Calculated properties

Crystal & Symmetry & System & measured & Method & Result \\
\hline
CoNiCu$_8$ & #10 & - & - & GGA-PBEsol & B$_0$ 180 GPa \\
B20-type rhodium germanide & - & - & a = 4.862 Å; RhGe (Pnma): density 9.7 g/cm³ (calculated from X-ray cell) & GGA-PBEsol & lattice parameter a 4.844 Å; density 10.26 g/cc; average distance from each atom to its closest neighbor 2.458 Å \\
YNaO2 & R-3m & on the lattice of YCuO2 & - & HSE & calculated energy gap 3.17 eV \\
Hf$_4$PbGeAs$_6$ & #121 & - & - & rMS-RPBEl & formation energy per atom -0.59 eV per atom \\